{"formula": "V2Ti2C3", "sg": "No. 12", "xc": "r2SCAN meta-GGA", "ΔE_f [eV per atom]": -0.82}
{"formula": "o-P2O5", "xc": "r2SCAN meta-GGA", "ΔE_f [eV per atom]": -2.11, "experiment": "formation enthalpy -3096 kJ/mol for P4O10 (orthorhombic, 298 K)"}
{"formula": "MnPd4Al3", "sg": "R-3m", "xc": "r2SCAN meta-GGA", "ΔE_f [eV per atom]": -0.81}
{"formula": "Cs3AsS4", "sg": "No. 217", "xc": "r2SCAN+rVV10", "ΔE_f [eV per atom]": -1.03}
{"formula": "GaZr2", "sg": "No. 140", "xc": "r2SCAN meta-GGA", "ΔE_f [eV per atom]": -0.53, "experiment": "formation enthalpy -160 kJ/mol (give or take 0.022, by direct synthesis calorimetry)"}
{"formula": "Au5Cu2", "sg": "No. 15", "xc": "r2SCAN meta-GGA", "ΔE_f [eV per atom]": -0.01}
{"formula": "VZnP2S6", "sg": "No. 5", "xc": "r2SCAN+rVV10", "ΔE_f [eV per atom]": -0.65}
{"formula": "BeMoO4", "sg": "I-4", "xc": "r2SCAN meta-GGA", "ΔE_f [eV per atom]": -2.36}
{"formula": "Na2H2P2O7·6H2O", "sg": "No. 15", "xc": "HSE06+D3", "ΔE_f [eV per atom]": -1.51, "experiment": "Na2H2P2O7(H2O)6 (phase not stated): formation enthalpy -1085.5 kcal/mol, or -1.5184 eV/atom (298 K)"}
{"formula": "BeLi2GeS4", "sg": "No. 121", "xc": "r2SCAN meta-GGA", "ΔE_f [eV per atom]": -1.05}
{"formula": "AlInZnS4", "sg": "No. 156", "case": "spin-paired calculation", "xc": "r2SCAN meta-GGA", "ΔE_f [eV per atom]": -0.93}
{"formula": "Ti2LuN", "sg": "No. 65", "xc": "r2SCAN meta-GGA", "ΔE_f [eV per atom]": -0.96}
{"formula": "ZrTi2H4", "sg": "Fd-3m", "xc": "DFT (PBEsol)", "ΔE_f [eV per atom]": -0.57}
{"formula": "Sr3SbBO3", "sg": "No. 194", "xc": "r2SCAN meta-GGA", "ΔE_f [eV per atom]": -2.59}
{"formula": "FeTe3O7Cl", "sg": "No. 14", "xc": "r2SCAN+U+rVV10", "ΔE_f [eV per atom]": -1.24}
{"formula": "Al2K2Sb2O7", "sg": "No. 164", "xc": "r2SCAN meta-GGA", "ΔE_f [eV per atom]": -2.34}
{"formula": "Hg2GeSiAs4", "sg": "I-4", "xc": "HSEsol", "ΔE_f [eV per atom]": -0.06}
{"formula": "NaScHfO4", "sg": "Pmc21", "xc": "r2SCAN meta-GGA", "ΔE_f [eV per atom]": -3.40}
{"formula": "NiLa2", "sg": "No. 62", "xc": "r2SCAN meta-GGA", "ΔE_f [eV per atom]": -0.21}
{"formula": "NiCd", "sg": "Fd-3m", "xc": "r2SCAN meta-GGA", "ΔE_f [eV per atom]": -0.01}
{"formula": "Ba2CaSbO5F", "sg": "I4mm", "xc": "r2SCAN meta-GGA", "ΔE_f [eV per atom]": -2.88}
{"formula": "C15 TaCo2", "sg": "Fd-3m", "xc": "r2SCAN meta-GGA", "ΔE_f [eV per atom]": -0.10}
{"formula": "CuTiGe", "sg": "No. 62", "xc": "r2SCAN meta-GGA", "ΔE_f [eV per atom]": -0.46}
{"formula": "Zr3AlO", "sg": "Cmcm", "xc": "r2SCAN meta-GGA", "ΔE_f [eV per atom]": -1.42}